Computed values

ordered PTa0.5Nb0.5O4 (Immm); DFT (PBEsol); volume 9.5 Å^3/atom
cristobalite-type GeO2 (P4_12_12); r2SCAN meta-GGA; volume 14.7 Å^3/atom [experimental value: GeO2 (P42/mnm): volume = 9.22 Å³/atom (diffraction)]
TiO2 (I-42d); DFT (PBEsol); volume 24.2 Å^3/atom [experimental value: TiO2 (P42/mnm): volume = 10.40 Å³/atom (diffraction)]
MgSn3O4 (I4mm); PBE+D3(BJ); volume 16.9 Å^3/atom
ordered CsMg0.5Zn0.5F3 (Fm-3m); PBEsol+U; volume 14.5 Å^3/atom
PtAgMg (Imma); DFT-LDA; volume 17.3 Å^3/atom
Hf3W3Sb2 (R32); DFT (PBE); volume 18.9 Å^3/atom
Al3GaN3As (Amm2); DFT (PBEsol); volume 13.1 Å^3/atom
NbW3 (P4/mmm); MACE-MPA-0 (machine-learned potential); volume 16.5 Å^3/atom
ordered Mg0.125Cd0.125Zn0.75O (Cm); DFT (PBEsol); volume 12.3 Å^3/atom
PbZnTe2 (P6_3mc); DFT-LDA; volume 32.6 Å^3/atom
diamond-cubic Ge; SevenNet-l3i5 (machine-learned potential); volume 23.8 Å^3/atom [experimental value: volume = 22.63 Å³/atom (298 K, diffraction)]
TiW7 (Cmmm); PET-OMAD-S (machine-learned potential); volume 15.7 Å^3/atom
ordered In0.5Ga0.5N (Cm); DFT (PBEsol); volume 13.3 Å^3/atom
Ti4CoIr3Sb4 (P-43m); DFT (PBEsol); volume 18.4 Å^3/atom
alpha-Zr (P6_3/mmc); DFT (PBE); volume 23.4 Å^3/atom [experimental value: volume = 23.28 Å³/atom (diffraction)]
Ba3Sr (Fm-3m); r2SCAN meta-GGA; volume 62.7 Å^3/atom
SrSnO3 (Imma); DFT (PBEsol); volume 13.3 Å^3/atom [experimental value: SrSnO3 (Pnma): volume = 13.07 Å³/atom (diffraction)]
D019 MoCo3; PET-OMat-S (machine-learned potential); volume 11.4 Å^3/atom [experimental value: volume = 11.69 Å³/atom (diffraction)]
C-type Lu2Si2O7; DFT (PBEsol); volume 12.5 Å^3/atom [experimental value: volume = 12.51 Å³/atom (293 K, diffraction)]
ordered Sn0.5Si0.5O2 (Pmn2_1); SevenNet-l3i5 (machine-learned potential); volume 10.2 Å^3/atom
FeAsS (P2_1/c); DFT (PBEsol); volume 13.9 Å^3/atom [experimental value: volume = 14.62 Å³/atom (diffraction)]
ReMoO6 (P4/mmm); r2SCAN meta-GGA; volume 13.4 Å^3/atom
BiSbBr6 (C2); PBE+D3(BJ); volume 34.7 Å^3/atom